Simulation summary

Within RPA@PBEsol, intermetallic WMo<sub>2</sub>Mn [F-43m] (remark: doubtful: it includes the strain energy of another functional's geometry) is found to have an E<sub>f</sub> of 0.11 eV per atom.
K<sub>2</sub>RbFrOI<sub>2</sub> [I4mm] was studied in DFT-PBEsol, where its lowest ω<sub>opt</sub>(Γ) (< 0 if imaginary) equals 30.93 cm-1, its mean clamped-ion dielectric constant equals 3.198 and its isotropically averaged refractive index n(λ → ∞) equals 1.788.
Within DFT-r2SCAN, CaRb<sub>2</sub>Cl<sub>2</sub>I<sub>2</sub> [I4/mmm] (at a pressure of 6 GPa) is found to have a static dielectric constant κ of 5.4.
beryllium cadmium mercury sulfide (Be<sub>2</sub>Cd<sub>2</sub>HgS<sub>5</sub>) [R3m] was studied in DFT-PBEsol, where its θ<sub>D</sub> from the mean sound velocity equals 260.9 K.
Within DFT-r2SCAN, Pb<sub>2</sub>Cd<sub>2</sub>SeTe<sub>3</sub> [R3m] is found to have a crystallographic density D<sub>x</sub> of 5.849 g cm⁻³, an average nearest-neighbour interatomic distance of 2.880 angstrom, a lattice constant a of 4.631 angstrom, a cell length c of 50.49 angstrom and a ⟨d<sub>NN</sub>⟩ (Pb site, 4-fold coordination) of 3.090 angstrom.
Within DFT (LDA), cobalt germanide (Co<sub>7</sub>Ge) [Fm-3m] is found to have a density of electronic states g(E) within roughly 0.2 eV on either side of the Fermi level of 1.711 states/eV per atom, a maximum spin magnetic moment on a single atom of 0.001 Bohr magnetons and a spin polarisation in the vicinity of the Fermi level of -61.74 %.
magnesium zinc rubidium fluoride (MgZnRb<sub>2</sub>F<sub>6</sub>) [Fm-3m] was studied in DFT-PBEsol, where its static dielectric constant κ equals 7.2.
scandium molybdenum nitride (Sc<sub>2</sub>MoN<sub>4</sub>) [Fddd] was studied in r2SCAN+SOC, where its E<sub>f</sub> equals -1.28 eV per atom.
yttrium lutetium vanadium oxide (YLuV<sub>2</sub>O<sub>8</sub>) [I-4] was studied in SevenNet-0 (machine-learned potential), where its bulk elastic modulus equals 143 GPa.
intermetallic Mg<sub>3</sub>Cu<sub>2</sub>Ag<sub>3</sub> [P-62m] was studied in SevenNet-0 (machine-learned potential), where its volume equals 17.2 Å³/atom.
SrCaZrPbO6 [R3, no. 146] (-0.8% strain applied along the [1-100] axis) was studied in DFT-PBEsol, where its static dielectric constant κ equals 21.5.
BeCd3HgTe5 [P1] was studied in DFT-r2SCAN, where its crystallographic density D<sub>x</sub> equals 6.100 g cm⁻³, its average nearest-neighbour interatomic distance equals 2.649 angstrom, its lattice constant a equals 6.390 angstrom, its cell parameter along the b axis equals 7.784 angstrom, its cell length c equals 7.795 angstrom and its average distance between Cd and its 4 nearest neighbours equals 2.835 angstrom.
intermetallic LaSc<sub>2</sub>Ga<sub>3</sub> [P4/mmm] was studied in vdW-DF-cx (remark: without LO-TO splitting), where its highest Γ-point phonon frequency equals 231 cm-1.
intermetallic Ti<sub>2</sub>TaNi [P4/mmm] (lattice fixed to that of Ti<sub>2</sub>MoNi) was studied in DFT-HSE06, where its lowest ω<sub>opt</sub>(Γ) (< 0 if imaginary) equals 141.9 cm-1.
Au<sub>2</sub>BrI [P-42<sub>1</sub>m] ([110] axis strained by +1%, remaining dimensions unchanged) was studied in PET-MAD-S 1.6+D3(BJ) (machine-learned potential) (remark: without LO-TO splitting), where its highest Γ-point phonon frequency equals 228 cm-1.
BaZnO2 [P3121] (-3% uniaxial strain along [1-100]) was studied in DFT-r2SCAN, where its lowest ω<sub>opt</sub>(Γ) (< 0 if imaginary) equals 75.31 cm-1.
Ta<sub>2</sub>N (ditantalum nitride) [P6<sub>3</sub>/mmc] (lattice fixed to that of Re<sub>2</sub>N) was studied in DFT-HSE06, where its calculated bandgap equals 0.00 eV. In the lab, unstrained Ta2N (hexagonal, P63/mmc) shows a band gap of 0 eV (metallic, no gap).
Within DFT-r2SCAN, magnesium arsenide (MgAs<sub>2</sub>) [Pna2<sub>1</sub>] (remark: without LO-TO splitting) is found to have a highest Γ-point phonon frequency of 315 cm-1.
Within DFT-r2SCAN, SrScPt2Zn [F222] is found to have a lattice constant a of 5.959 angstrom, a cell parameter along the b axis of 5.967 angstrom, a cell length c of 11.93 angstrom, a crystallographic density D<sub>x</sub> of 9.213 g cm⁻³, an average nearest-neighbour interatomic distance of 2.787 angstrom and an average distance between Sc and its 8 nearest neighbours of 2.824 angstrom.
Within DFT-r2SCAN, MnNiPtAl [F-43m] is found to have a lowest ω<sub>opt</sub>(Γ) (< 0 if imaginary) of 139.3 cm-1.
Within DFT-r2SCAN, Na2CdPbS2Se2 [Fmm2] is found to have a calculated bandgap of 0.60 eV.
Within DFT-r2SCAN, intermetallic Sc<sub>2</sub>TiRh<sub>3</sub> [P4/mmm] is found to have a ρλ figure of merit for c-axis transport of 8.308 10⁻¹⁶ Ω m².
Within DFT-PBEsol, zircon-type lutetium orthovanadate ((001)-plane biaxial strain: +1.6%) is found to have a volume of 12.9 Å³/atom. Experiment gives unstrained LuVO4 (I41/amd) a volume of 12.80 Å³/atom (298 K, diffraction).
AgAsO<sub>3</sub> [R-3] was studied in DFT-HSE06, where its calculated E<sub>g</sub> (direct) equals 2.193 eV.